Simulation summary

hexagonal sodium platinum germanide Na$_{2}$PtGe (space group P6$_{3}$/mmc, #194) was studied in r²SCAN+rVV10, where its V/N equals 20.8 Å^3/atom.
Within HSE06 hybrid DFT, elpasolite BiKCs$_{2}$F$_{6}$ is found to have a V/N of 22.7 Å^3/atom. Measurements on it find a volume of 21.83 Å³/atom (diffraction).
Within r2SCAN meta-GGA, monoclinic manganese iron carbide Mn$_{5}$FeC$_{3}$ (space group P2/m, #10) is found to have a V/N of 10.4 Å^3/atom.
Within r²SCAN+rVV10, Ag2SrSiS4 (space group I-42m) is found to have a V/N of 21.5 Å^3/atom.
Within r2SCAN meta-GGA, cubic lithium cobalt sulfide Li$_{2}$CoS$_{2}$ (space group F-43m, #216) is found to have a V/N of 16.8 Å^3/atom.
monoclinic ordered Rb$_{0.2}$Na$_{0.2}$Li$_{0.6}$Br (space group P2$_{1}$, #4) was studied in DFT (PBE), where its V/N equals 31.5 Å^3/atom.
IrTeBr (space group P-3m1) was studied in r²SCAN+rVV10, where its V/N equals 25.1 Å^3/atom.
monoclinic cobalt platinum tin selenide CoPt$_{3}$Sn$_{2}$Se$_{12}$ (space group C2/m, #12) (without spin polarization) was studied in r²SCAN+rVV10, where its V/N equals 22.2 Å^3/atom.
cubic beryllium hafnium fluoride BeHfF$_{6}$ (space group Fm-3m, #225) was studied in PBE0, where its V/N equals 13.2 Å^3/atom.
Ba(OH)F·H2O (space group Cm) was studied in r²SCAN+rVV10, where its V/N equals 10.6 Å^3/atom.
rhombohedral yttrium oxide hydroxide (space group R3, #146) was studied in DFT (PBE), where its V/N equals 11.2 Å^3/atom.
Within r²SCAN+U, monoclinic NiCs$_{3}$GeO$_{5}$ (space group Cm, #8) is found to have a V/N of 25.3 Å^3/atom.
Within r²SCAN+rVV10, orthorhombic rubidium potassium bismuth arsenide RbKBiAs (space group P2$_{1}$2$_{1}$2$_{1}$, #19) is found to have a V/N of 37.4 Å^3/atom.
Cs2PdBr6 (space group P-3m1) was studied in HSEsol, where its V/N equals 34.7 Å^3/atom.
Within HSE06 hybrid DFT, Sr3CdTa8O24 (space group P2) is found to have a V/N of 13.3 Å^3/atom.
tetragonal Tl$_{4}$TeO$_{5}$ (space group I4/m, #87) was studied in r²SCAN+rVV10, where its V/N equals 17.9 Å^3/atom.
Within r²SCAN+rVV10, tetragonal SmAuBi$_{2}$ intermetallic (space group P4/nmm, #129) is found to have a V/N of 26.3 Å^3/atom.
monoclinic MnCrO$_{4}$H (space group Pm, #6) was studied in r2SCAN meta-GGA, where its V/N equals 8.4 Å^3/atom.
Pu2Pt3Au (space group R-3m) was studied in DFT (PBE), where its V/N equals 19.8 Å^3/atom.
Within r2SCAN meta-GGA, CaLa2P2 (space group I4/mmm) is found to have a V/N of 31.5 Å^3/atom.
Within r²SCAN+U, LiCoBO3 (space group P-1) is found to have a V/N of 9.7 Å^3/atom.
Within LAK, orthorhombic cesium potassium phosphide CsKP$_{3}$ (space group Fmmm, #69) is found to have a V/N of 32.8 Å^3/atom.
Within r²SCAN+rVV10, orthorhombic cadmium metavanadate (space group Cmce, #64) is found to have a V/N of 13.6 Å^3/atom. Measurements on CdV2O6 (C2/m) find a volume of 12.01 Å³/atom (diffraction).
rhombohedral nickel tungsten oxide Ni$_{5}$W$_{2}$O$_{12}$ (space group R-3, #148) was studied in r²SCAN+U, where its V/N equals 10.4 Å^3/atom.